In2GaAlAs4 in Pc; the study of doping limits (r²SCAN, against HSE06's band edges); CBM energy minus n-type Fermi-level pinning energy -0.59 eV; VBM-referenced Fermi energy at the hole-doping limit -0.65 eV
TaSeBr in C2/m, no spin; vdW-DF-cx; ΔE<sub>f</sub> -0.83 eV per atom
NaGdZn6Ni12O32 in P1, triclinic; r²SCAN+U; K<sub>0</sub> 161 GPa
triclinic Al<sub>3</sub>TaO<sub>7</sub>(011) slab in P-1, triclinic; DFT-r2SCAN; surface formation energy 0.76 J m⁻²
trigonal Ba<sub>2</sub>SrMgTa<sub>2</sub>O<sub>9</sub> in P-3m1, trigonal; DFT-r2SCAN; net magnetization 0.00 μB per atom
Zr8Ti15GeO47 in P1; DFT-r2SCAN; modulus of rigidity 86 GPa; Young's modulus 224 GPa
monoclinic LiSr<sub>3</sub>AlAs<sub>2</sub>Se<sub>2</sub> in P2/m, monoclinic; DFT-r2SCAN; electronic part of the relative permittivity at the r²SCAN level 6.19
rhombohedral Co<sub>21</sub>Cu<sub>6</sub>Al<sub>25</sub>Ge<sub>2</sub> in R-3m, rhombohedral; DFT-r2SCAN; theoretical density 6.34 g/cm3; ΔE vs. competing phases 51 meV per atom; E<sub>coh</sub> per atom 4.49 eV per atom; N(E<sub>F</sub>) 0.30 per eV per atom
hexagonal NaTa<sub>3</sub>N<sub>4</sub> in P6<sub>3</sub>/mmc, hexagonal; DFT-r2SCAN; computed band gap 0.00 eV
Ti13Se12S14 in P-3m1; r²SCAN+rVV10; atomic volume 20.4 Å3/atom
tetragonal Li<sub>4</sub>Zn<sub>2</sub>GaNbS<sub>8</sub> in P-42m, tetragonal; DFT-r2SCAN; atomic volume 20.6 Å3/atom
Sr2BiGaS5 in Pnma, (011) surface; r²SCAN+rVV10; ionisation energy 5.16 eV
TaSiAs in P4/nmm; r²SCAN+rVV10; atomic volume 16.0 Å3/atom; vs experiment: volume = 16.03 Å³/atom (diffraction)
orthorhombic CrMn<sub>7</sub>Si<sub>2</sub>B<sub>3</sub>(102) slab in Pmmn, orthorhombic; DFT-r2SCAN (remark: on (102), next to B, Mn and Si); E<sub>FS</sub>(N<sub>2</sub> dissociation, adjacent fragments, r²SCAN) -2.22 eV
double perovskite La<sub>2</sub>MgGeO<sub>6</sub>, Ru in an interstitial position (Ru<sub>i</sub>); r²SCAN, against HSE06's band edges; donor level below the CBM 3.12 eV; energy separation between the deepest defect level and the nearest band edge 2.87 eV
Nd(OH)3 in P63/m; r²SCAN+rVV10; ΔE<sub>f</sub> -2.11 eV per atom; vs experiment: formation enthalpy = -1413 kJ/mol (hexagonal, 298 K)
Ga3AlO6 in Pna21; r²SCAN+rVV10; computed band gap 3.68 eV; vs experiment: Al0.5Ga1.5O3 (alloy, monoclinic beta, C2/m): band gap = 5.15 eV (film, XPS energy loss onset)
tetragonal Ba<sub>2</sub>YCu<sub>3</sub>O<sub>6</sub> in P4/mmm, tetragonal; DFT-r2SCAN; atomic volume 14.7 Å3/atom
monoclinic CaAl<sub>3</sub> in P2<sub>1</sub>/m, monoclinic, ISPIN = 1; DFT-r2SCAN; atomic volume 21.8 Å3/atom
tetragonal Th<sub>3</sub>Au<sub>4</sub>Sn<sub>4</sub> in I-42m, tetragonal; DFT-r2SCAN; theoretical density 10.31 g/cm3; ΔE vs. competing phases 133 meV per atom; E<sub>coh</sub> per atom 4.60 eV per atom
MgFeIr in P4/nmm, (001) surface; learned potential, on a structure that it relaxed and DFT didn't; ΔE_H* (MLFF energy and relaxation, not DFT-relaxed) -0.12 eV
rhombohedral Na<sub>4</sub>Sn<sub>2</sub>Ge<sub>3</sub>O<sub>12</sub> in R-3c, rhombohedral; DFT-r2SCAN; net magnetization 0.00 μB per atom
CuSbF6 in Ia-3; DFT-r2SCAN; computed band gap 0.00 eV
orthorhombic BaSr<sub>3</sub>Ga<sub>2</sub>Nb<sub>2</sub>O<sub>12</sub> in Ibam, orthorhombic; DFT-r2SCAN; K<sub>0</sub> 176 GPa